According to HSEsol, CuAu-I In₀.₅Al₀.₅As has a formation energy of -0.5 eV per atom.
According to r2SCAN, Pd₅Al₂ (Ibam, No. 72) has a magnetic moment of 0.0 μB per atom.
At the r2SCAN level, Mg₅In₂ (Ibam, No. 72) shows a formation energy of -0.1 eV per atom.
According to r2SCAN, Ca₂C (P4/mmm, No. 123) has a volume of 28 Å³ per atom.
At the G0W0 with spin-orbit coupling level, columbite-type MgNb₂O₆ shows a calculated band gap of 5.6 eV. Experiment gives it an optical gap of 4.2 eV (single crystal, 15 K, optical absorption edge).
According to r2SCAN+rVV10, AgBF4 (Pnma) has a magnetic moment of 0.0 μB per atom.
At the r2SCAN level, V₁₃Re₂ (P-1, No. 2) shows a density of 8.55 g/cm³, an energy above competing phases of 4 meV/atom, a cohesive energy of 5.22 eV/atom and a states at Fermi level of 1.21 per eV per atom.
According to r2SCAN+rVV10, Nd₂Mg (Cmcm, No. 63) (remark: 4f moments left out) has a magnetic moment of 0.0 μB per atom.
At the r2SCAN level, Y₂Mo₄O₁₅ (P2₁/c, No. 14) shows a formation energy of -2.6 eV per atom.
According to r2SCAN+rVV10, AsPO₅ (P2₁2₁2₁, No. 19) has a shear modulus of 79 GPa and a Young's modulus of 195 GPa.
At the HSE06 level, TiVMoSe₄ (Cm, No. 8) shows a calculated least direct gap of 0.39 eV.
At the r2SCAN level, chalcopyrite CuGaSe₂ (I-42d, No. 122) shows a lattice thermal conductivity in its best direction at 300 K by the Boltzmann equation in r2SCAN of 8.83 W/(m K).